Calculated properties

NbNi₄ (I4/m) by MACE-MPA-0 (machine-learned potential) → heat of formation -0.2 eV per atom
SnSi3O8 (C2), at 5 GPa by DFT-PBE → electron effective mass 0.62 m₀
PdNiGe2 (P21/m), +3% biaxial strain in the (010) plane by DFT-PBEsol → maximum distance from Ge to its first-shell neighbors 2.763 Å, relative change in the (010) interplanar spacing -4.873 %
Co₃Ta₂Si₄ (P-3m1) by DFT-PBE → density of states within about 0.2 eV of the Fermi energy 0.440 states/eV per atom
La₃ScC (Pm-3m) by PET-MAD-S 1.6 (machine-learned potential) → G_Hill 19.61 GPa, Young's modulus (Voigt–Reuss–Hill average) 50.21 GPa, elastic constant C11 77.23 GPa, elastic constant C12 18.53 GPa, elastic constant C44 14.89 GPa, Poisson's ratio (Voigt–Reuss–Hill average) 0.280
Ge₂ZrTiO₆ (P4mm) by DFT-r2SCAN → electron effective mass 0.43 m₀
Cd₂Ge₂N₃Cl₃ (R3) by DFT-r2SCAN → mean atomic volume 17 A^3/atom
Co2PtPd5 (P4/mmm) by DFT-PBEsol → mean atomic volume 14 A^3/atom
Cd3Zn3Se2Te4 (P3m1) by Stillinger-Weber (force field) → mean atomic volume 29 A^3/atom
RbNiInF6 (Imma) by DFT-r2SCAN → highest spin moment of any atom 1.760 Bohr magnetons
TaWSe4 (C2/m) by TPSS → theoretical bandgap 0.0 eV
GeSe2 (P3221) by PBE+D3(BJ) → electron effective mass 0.45 m₀
ZnGeN2 (R3m), -2% uniaxial strain along [0001] by MACE-MPA-0+D3(BJ) (machine-learned potential) → ΔE vs. the undeformed cell 4.120 meV atom⁻¹, longitudinal stress in uniaxial tension (+) or compression (−) -5.637 GPa
dwornikite (H₂NiSO₅), ε_[001] = +2%, uniaxial by SevenNet-0 (machine-learned potential) → mean atomic volume 10 A^3/atom; vs observed: unstrained H2NiSO5 (C2/c): volume 9.49 Å³/atom (113 K, diffraction)
TaNb₄P₅ (P-6m2), ε_biax = -1% in the (0001) plane by DFT-PBEsol → ΔE vs. the undeformed cell 3.316 meV atom⁻¹, mean in-plane normal stress in the tension-positive convention -3.262 GPa
RbCuAlN₂ (P-4m2), +1% biaxial strain parallel to (001), zero out-of-plane strain by DFT-PBE → density of states within about 0.2 eV of the Fermi energy 0.537 states/eV per atom, degree of spin polarisation around EF 24.47 %, highest spin moment of any atom 0.242 Bohr magnetons, ΔE vs. the undeformed cell 1.109 meV atom⁻¹